Computed values

Within r2SCAN+D3(BJ), trigonal TaMo3S5Te3 (No. 156) is found to have a mass density of 6.722 g/cm^3, a mean nearest-neighbour distance of 2.503 Å, an a of 3.340 Å, a c-axis length of 25.87 Å and an average of the 6 shortest interatomic distances from the Mo site of 2.562 Å.
hexagonal FePdS2 (No. 187) (under 8 GPa) was studied in LDA, where its cell volume per atom equals 13.5 Å^3/atom.
Within PBEsol+SOC, hexagonal ZrNi7 (No. 187) is found to have a net magnetization of 0.14 Bohr magnetons per atom.
monoclinic ordered Ta0.5Nb0.5C (No. 12) was studied in rVV10, where its average DOS within approximately ±0.4 eV of the Fermi level equals 0.347 states/eV per atom.
tetragonal LaInOSe2 (No. 129) was studied in MGGAC, where its electron band mass equals 1.00 m_e.
Mn3Sn (Pm-3m) was studied in GGA-PBEsol (remark: not the ground state), where its formation energy equals 0.18 eV/atom.
Within r2SCAN+D4, C8O4Te2 (Pnnm) is found to have an electron band mass of 1.51 m_e.
Within r2SCAN+D3(BJ), GeSSe (Ima2) (on the lattice of SiSSe) is found to have an electron band mass of 0.56 m_e.
hexagonal tungsten trioxide (No. 191) (biaxially strained by -1% in the (11-20) plane) was studied in HSE, where its a equals 7.321 Å, its c-axis length equals 3.752 Å, its mass density equals 6.588 g/cm^3, its mean nearest-neighbour distance equals 1.885 Å, its minimum distance from W to its nearest neighbors equals 1.876 Å and its longest W bond length in the first coordination shell equals 1.903 Å. When unstrained WO3 (P6/mmm) is measured, a = 7.298, c = 3.899 Å (diffraction). When unstrained WO3 (monoclinic, P21/c) is measured, the density is 7.2 g/cm³.
orthorhombic Ir4CuNi3 (No. 25) was studied in MACE-MPA-0 (machine-learned potential), where its cell volume per atom equals 13.0 Å^3/atom.
tetragonal Ag3TlGa2Se6 (No. 82) was studied in PET-OMAD-S (machine-learned potential), where its formation energy equals -0.32 eV/atom.
monoclinic Ta8NbV5 (No. 6) ([100] axis strained uniaxially by -1%) was studied in MACE-MPA-0 (machine-learned potential), where its energy relative to the unstrained structure equals 0.540 meV/atom and its tension-positive uniaxial stress equals -1.045 GPa.
Within PET-OMat-S (machine-learned potential), monoclinic ordered Ga0.75Al0.125In0.125As0.875Sb0.125 (No. 8) ([001] axis strained uniaxially by -1%) is found to have an energy relative to the unstrained structure of 0.684 meV/atom and a tension-positive uniaxial stress of -0.881 GPa.
monoclinic ordered Sr0.5Ca0.5RuO3 (No. 12) was studied in SevenNet-0 (machine-learned potential), where its minimum optical phonon frequency ω_min at the Γ point (imaginary modes negative) equals 57.81 cm⁻¹.
Within optPBE-vdW, W3Mo3Pt2 (P-4m2) (-2.4% biaxial strain in the (001) plane) is found to have a cell volume per atom of 15.6 Å^3/atom.
SnZnSeTe (P63mc) was studied in r2SCAN+rVV10, where its formation energy equals -0.40 eV/atom.
tetragonal strontium stannate (No. 140) was studied in r²SCAN, where its formation energy equals -2.51 eV/atom.
tetragonal CoNi7Si2 (No. 139) was studied in LDA (remark: not the ground state), where its net magnetization equals 0.29 Bohr magnetons per atom.
Within LDA, Ni2Cu7 (Immm) is found to have an average DOS within approximately ±0.2 eV of the Fermi level of 0.663 states/eV per atom.
Within vdW-DF-C09, rhombohedral Ag2TeCl6 (No. 148) is found to have a calculated band gap of 2.39 eV.
Within r2SCAN+D3(BJ), monoclinic ordered Na0.5Li0.5VSe1.5S0.5 (No. 12) (+3% (001) biaxial strain, out-of-plane dimension fixed) is found to have an electron band mass of 0.89 m_e.
rhombohedral PbCd6S3Se4 (No. 160) was studied in vdW-DF (remark: doubtful: it includes the strain energy of another functional's geometry), where its formation energy equals -0.58 eV/atom.
orthorhombic CuCoSnSe4 (No. 74) (biaxially strained by +1% in the (001) plane) was studied in HSE, where its longest Se bond length in the first coordination shell equals 2.673 Å and its εzz (z normal to the (001) plane) equals -0.944 %.
rock-salt RbF (Fm-3m) was studied in PBEsol+SOC, where its calculated smallest direct gap equals 5.714 eV. Measurements on it find a band gap of 10.0 eV (cubic NaCl).